DFT results

Experimentally, unstrained CoSn2 (I4/mcm) has a volume of 18.42 Å³/atom (diffraction). At the r2SCAN level, CoSn2 (cobalt distannide) (space group I4/mcm, no. 140) (under biaxial strain of +0.8% in the (100) plane) shows an atomic volume of 18 Å³ per atom.

According to r2SCAN, the magnesium oxide MgO4 (space group P2/m, no. 10) has an atomic volume of 11 Å³ per atom.

At the rSCAN level, In2B3N3P2 (space group I-4m2, no. 119) shows an atomic volume of 13 Å³ per atom.

At the PBEsol level, ordered Cs0.5Rb0.5BrCl2 (space group R-3m, no. 166) shows an atomic volume of 31 Å³ per atom.

Measurements on CoAsS (Pca21) find a volume of 14.49 Å³/atom (diffraction). At the r2SCAN level, CoAsS (cobalt arsenide sulfide) (space group Pmn21, no. 31) (initialized as orthorhombic Pmn2_1) shows an atomic volume of 15 Å³ per atom.

According to PET-MAD-S 1.6 (machine-learned potential), the silver copper bromide Ag3CuBr8 (space group R-3m, no. 166) has an atomic volume of 26 Å³ per atom.

When TaO2 (I41/a) is measured, the volume is 11.31 Å³/atom (diffraction). According to LDA, TaO2 (tantalum(IV) oxide) (space group Fmm2, no. 42) has an atomic volume of 12 Å³ per atom.

According to r2SCAN, BaCaNH (space group P63mc) has an atomic volume of 19 Å³ per atom.

As measured, C10H10Cl4N2Pt (C2/m) has a volume of 11.74 Å³/atom (173 K, diffraction). According to r2SCAN+D3(BJ), C10H10Cl4N2Pt (space group C2/m, no. 12) has an atomic volume of 11 Å³ per atom.

At the mBEEF level, ordered PbSe0.6Te0.4 (space group C2/m, no. 12) (at 1.5 gigapascals) shows an atomic volume of 30 Å³ per atom.

According to HSE06, the cesium indium bismuth hydride CsInBiH (space group P3m1, no. 156) (under biaxial strain of +2% in the (0001) plane) has an atomic volume of 35 Å³ per atom.

According to OFR2, the cobalt nickel arsenide CoNiAs (space group P-62m, no. 189) has an atomic volume of 12 Å³ per atom.

Experimentally, HfGeO4 (I41/a) has a volume of 10.34 Å³/atom (diffraction). At the MACE-MPA-0 (machine-learned potential) level, HfGeO4 (hafnium germanate) (space group I41/amd, no. 141) shows an atomic volume of 12 Å³ per atom.

According to PBEsol, the strontium copper zinc arsenide SrCuZnAs2 (space group I-4m2, no. 119) has an atomic volume of 20 Å³ per atom.

According to PET-OMAD-S (machine-learned potential), SnCdSSe (space group P2/m, no. 10) (under biaxial strain of -0.8% in the (001) plane) has an atomic volume of 23 Å³ per atom.

According to r2SCAN, ordered InTe0.5S0.5 (space group Ima2, no. 46) (under biaxial strain of +2.4% in the (001) plane) has an atomic volume of 31 Å³ per atom.

According to r2SCAN, PdCu4Mg3Zn intermetallic (space group Fmm2, no. 42) has an atomic volume of 14 Å³ per atom.

According to HSE06, MoCr7 intermetallic (space group I4/mmm, no. 139) (at 6 gigapascals) has an atomic volume of 11 Å³ per atom.

At the PET-OMat-S (machine-learned potential) level, Nb3Si5C8 (space group P3m1, no. 156) shows an atomic volume of 12 Å³ per atom.

In experiments on Cu2ZnSnS4 (I-4), the volume is 20.02 Å³/atom (293 K, diffraction). According to PBEsol, Cu2ZnSnS4 (copper zinc tin sulphide) (space group Fmm2, no. 42) has an atomic volume of 19 Å³ per atom.

Experiment gives C12H14N4O6Zn (P-1) at ambient pressure a volume of 9.92 Å³/atom (293 K, diffraction). According to HSE06+D3(BJ), C12H14N4O6Zn (space group P-1, no. 2) (at 0.5 gigapascals) has an atomic volume of 9 Å³ per atom.

In the lab, HgTe (F-43m) shows a volume of 33.85 Å³/atom (diffraction). According to PBEsol, HgTe (mercury(II) telluride) (space group F-43m, no. 216) has an atomic volume of 35 Å³ per atom.

According to PET-OMat-S (machine-learned potential), the niobium tungsten boride NbWB2 (space group Amm2, no. 38) has an atomic volume of 11 Å³ per atom.

At the SevenNet-l3i5 (machine-learned potential) level, the lanthanum iridium niobium oxide LaIrNbO6 (space group P-31c, no. 163) shows an atomic volume of 14 Å³ per atom.